LDA predicts that a sheet of Si has a computed Eg of 0.0 eV. PBEsol predicts that ZrSi2O6 (C222) (under an applied pressure of 3 GPa) has a lattice constant a of 5.142 angstrom, a cell parameter along the b axis of 9.784 angstrom, a unit cell dimension c of 5.968 angstrom, a density of 2.692 g/cm3, an average nearest-neighbor distance of 1.649 angstrom and a mean Zr-site bond distance (CN = 4) of 1.936 angstrom. MS2 predicts that HfTeF2 (P4/mmm) (remark: doubtful; without LO-TO splitting) has a highest optical phonon frequency at Γ of 448 1/cm. PBEsol gives WC-type vanadium(III) nitride (P-6m2) a volume of 8 Å3/atom. Experimentally, VN (Fm-3m) has a volume of 8.79 Å³/atom (diffraction). PBE+D3(BJ) predicts that Al2NP (P-4m2) (cell parameters taken from Ga2NP) has a bulk modulus B of 94 GPa. PBEsol predicts that dicobalt carbide (Pnnm) has an average DOS within approximately ±0.2 eV of the Fermi level of 0.937 states/eV per atom. PBEsol predicts that AgNi2Al (F-43m) has a lattice constant a of 5.879 angstrom, a density of 8.245 g/cm3, an average nearest-neighbor distance of 2.546 angstrom, a minimum first-shell coordination distance d_min of Ni of 2.546 angstrom and a maximum distance from Ni to its first-shell neighbors of 2.546 angstrom. PBE gives ScGaN2 (P3m1) (+3% biaxial strain in the (11-20) plane, other dimensions held) a strain energy per atom of 22.48 meV atom⁻¹ and an average of the two in-plane principal stresses (tension taken as positive) of 8.760 GPa. LDA gives 1T-tantalum disulphide (+1% uniaxial deformation along [1-100], cell otherwise fixed) a lowest ω_opt(Γ) (< 0 if imaginary) of 226.8 1/cm. PET-OMAD-S (machine-learned potential) gives ScIn3Al2N6 (P3m1) a volume of 14 Å3/atom. SevenNet-l3i5 (machine-learned potential) gives Mg3ZnO4 (Pm-3m) a VRH shear modulus G of 91.77 GPa, a VRH Young's modulus of 229.6 GPa, an energy difference ΔE with respect to the R-3m phase of -3.95 meV atom⁻¹, a ν_VRH of 0.251, a polycrystalline longitudinal sound velocity of 8.023 km s⁻¹ and a S-wave velocity of the polycrystalline material of 4.626 km s⁻¹. MACE-MPA-0 (machine-learned potential) gives PtCu2 (C2/m) a heat of formation of -0.1 eV atom⁻¹.